## NaInSe2 (space group R-3m), at 1 GPa
GGA-PBEsol results
atomic volume: 23.3 A^3/atom
observed: NaInSe2 (R-3m) at ambient pressure: volume = 23.79 Å³/atom (diffraction)

## AlGa2P2Sb (space group Cm, monoclinic)
GGA-PBEsol results
remark: doubtful
hole conductivity effective mass (directional harmonic mean): 0.183 m_0

## zinc-blende SZn (space group F-43m, cubic)
GGA-PBEsol results
cell length a: 5.359 angstrom
calculated density: 4.206 g/cm^3
mean NN distance: 2.320 angstrom
minimum nearest-neighbour distance for Zn: 2.320 angstrom
observed: a = 5.409 Å (zincblende, pure end member of linear composition fit), density = 4.09 g/cm³ (β, 300 K)

## ScInN2 (space group P4/nmm)
GGA-PBEsol results
atomic volume: 11.9 A^3/atom

## rutile ZnF2 (space group P42/mnm), at 16 GPa
GGA-PBE results
computed band gap E_g: 3.58 eV
observed: ZnF2 (P42/mnm) at ambient pressure: band gap = 7.0 eV

## wurtzite BeO (space group P63mc, hexagonal), 5 GPa
PET-OMat-S (machine-learned potential) results
atomic volume: 6.9 A^3/atom
observed: BeO (P63mc) at ambient pressure: volume = 6.90 Å³/atom (diffraction)

## Al2InN3 (space group P3m1, trigonal)
PET-OMAD-S (machine-learned potential) results
elastic constant C44: 69.16 GPa
Hill-averaged Poisson ratio: 0.290
empirically estimated Vickers hardness: 12.54 GPa
speed of sound (longitudinal, polycrystalline): 7.620 km/s
isotropic aggregate V_S: 4.147 km/s
Debye temperature Θ_D from the average sound velocity: 600.2 K

## InI (space group P63/mmc)
GGA-PBEsol results
elastic constant C33: 29.82 GPa
elastic constant C44: 14.50 GPa
Hill-averaged Poisson ratio: 0.360